Calculated properties

Task: estimate the MACE-MPA-0 (machine-learned potential) result for ScNi2Al (No. 225).
Answer: average volume per atom 13.9 Å³ per atom

Q: What does r2SCAN+rVV10 give for NbNiGe (Pnma)?
A: The average volume per atom is 14.0 Å³ per atom.

Task: estimate the r²SCAN result for Ni3Fe2Co (No. 1).
Answer: average volume per atom 11.0 Å³ per atom

Task: estimate the MEAM (force field) result for CoNi (No. 12).
Answer: average volume per atom 11.0 Å³ per atom

Q: What does GGA-PBEsol give for LaInSe2 (No. 26)?
A: The average volume per atom is 25.6 Å³ per atom.

Q: What does r²SCAN give for TiRh6Al5 (No. 65)?
A: The average volume per atom is 13.5 Å³ per atom.

Task: estimate the r²SCAN result for NbMoIr4Al2 (No. 123).
Answer: average volume per atom 14.4 Å³ per atom

Task: estimate the PET-OMAD-S (machine-learned potential) result for Li3Ag6Au2 (No. 12).
Answer: average volume per atom 15.9 Å³ per atom

Task: estimate the PET-OMat-S+D3(BJ) (machine-learned potential) result for CuBiS2 (No. 166).
Answer: average volume per atom 26.7 Å³ per atom
In experiments on CuBiS2 (Pnma), the volume is 21.81 Å³/atom (diffraction).

Q: What does rev-vdW-DF2 give for HfZrTiVTe8 (No. 8)?
A: The average volume per atom is 27.6 Å³ per atom.

Task: estimate the r²SCAN result for ScSbS2 (C2/c).
Answer: average volume per atom 23.8 Å³ per atom

Q: What does BEEF-vdW give for Pt2NiTe6 (P-31m)?
A: The average volume per atom is 26.0 Å³ per atom.

Task: estimate the GGA-PBEsol result for Mg6ZnAl (Cmmm).
Answer: average volume per atom 20.2 Å³ per atom

Q: What does PET-OMat-S (machine-learned potential) give for PdNi2B (No. 63)?
A: The average volume per atom is 10.5 Å³ per atom.

Q: What does GGA-PBEsol give for ScInSe2 (No. 160)?
A: The average volume per atom is 24.3 Å³ per atom.

Q: What does HSE06 give for Nb4CoNi5Al2 (No. 38)?
A: The average volume per atom is 13.2 Å³ per atom.

Task: estimate the r²SCAN result for Pt3Ni7 (No. 25).
Answer: average volume per atom 12.2 Å³ per atom

Q: What does SevenNet-l3i5+D3(BJ) (machine-learned potential) give for Mg4ZnCd5Se8Te2 (No. 8)?
A: The average volume per atom is 28.3 Å³ per atom.

Q: What does PET-MAD-S 1.6 (machine-learned potential) give for Y8P4Te3Se (No. 44)?
A: The average volume per atom is 25.7 Å³ per atom.

Q: What does GGA-PBEsol give for AgHg3BiO6 (No. 167)?
A: The average volume per atom is 15.9 Å³ per atom.

Task: estimate the MACE-MPA-0 (machine-learned potential) result for Sr2YO3 (No. 12).
Answer: average volume per atom 16.8 Å³ per atom

Task: estimate the GGA-PBEsol result for TiAu2 (No. 139).
Answer: average volume per atom 16.4 Å³ per atom
As measured, it has a volume of 16.74 Å³/atom (diffraction).

Q: What does r²SCAN give for NbMo3C4 (No. 42)?
A: The average volume per atom is 10.6 Å³ per atom.

Task: estimate the HSE06 result for Ba2SrZr2PbO9 (P-3m1).
Answer: average volume per atom 14.8 Å³ per atom